First-principles data

formula & symmetry & system & method & remark & result & experimental value \\
\hline
TiRbPBr₂ & P6̄m2 & neutral Ti_P center, cell size N_atoms = 35 & DFT (PBE) & - & electronic DOS in a window of about ±0.4 eV centered on the Fermi energy 0.484 states/eV per atom & - \\
cubic CaF₂ & - & - & DFT (PBE) & - & mean atomic volume 14 Å^3/atom & volume 13.59 Å³/atom (298 K, diffraction) \\
Sc₆GaTe₂ (scandium gallium telluride) & P6̄2m & - & r2SCAN meta-GGA & - & lattice parameter a 7.681 Å; unit-cell parameter c 3.970 Å; volumetric mass density 4.868 g/cm3; mean nearest-neighbour (NN) spacing 2.880 Å; mean Sc–neighbor distance (11 nearest neighbors) 3.179 Å & - \\
Mo₂WS₃Se₃ & Cm & Sb_Se center (next to 3 Mo), sublattice concentration 1/9 & PBE+D3(BJ) & - & substitution energy E_sub 1.8 eV & - \\
W3MoSi8 & Cmmm & Al substituting for Si (next to 1 Mo, 5 Si and 4 W), 1 in 24 & DFT (PBE) & - & lattice parameter a 4.563 Å; b lattice parameter 7.903 Å; unit-cell parameter c 9.122 Å; average bond length at the dopant site (10 nearest neighbors) 2.653 Å; relative change in volume per atom 0.394 % & - \\
fcc Ti & - & (001) facet, 10.3 Å thin film & r2SCAN meta-GGA & - & surface energy 1.7 J m-2 & Ti (phase not stated): mean surface energy 1.7 J/m² (high temperature, printed temperature unit doubtful) \\
Ga₄TeSeS₂ & - & neutral Te_Se center in a sheet, cell size N_atoms = 32 & HSE06 hybrid DFT & - & calculated widest gap in the density of states around EF 2.274 eV; calculated highest occupied to lowest unoccupied eigenvalue gap 2.274 eV & - \\
MoSSe & P-6m2 & P substituting for Se, under +2% of biaxial strain in the (0001) plane, 1 in 8 & revPBE & doubtful: it includes the strain energy of another functional's geometry & substitution energy E_sub 1.2 eV & - \\
In2Ga2P3As & Amm2 & - & DFT (PBE) & - & volumetric mass density 4.593 g/cm3; mean nearest-neighbour (NN) spacing 2.464 Å; lattice parameter a 4.091 Å; b lattice parameter 8.153 Å; unit-cell parameter c 11.64 Å; mean In–neighbor distance (4 nearest neighbors) 2.578 Å & - \\
stishovite (SiO₂) & P4₂/mnm & (100) facet, 8.5 Å thin film & r2SCAN+D3(BJ) & - & ionization potential (IP) 9.1 eV & SiO2 (amorphous): ionisation energy 9.4 eV \\
Al-Cu compound Al₂Cu & P3̄m1 & - & r2SCAN meta-GGA & - & electronic DOS in a window of about ±0.4 eV centered on the Fermi energy 0.241 states/eV per atom & - \\
Zn₅S₂Se₂Te & Imm2 & - & DFT (PBEsol) & doubtful & hole eff. mass (directional harmonic avg.) 0.276 m0 & - \\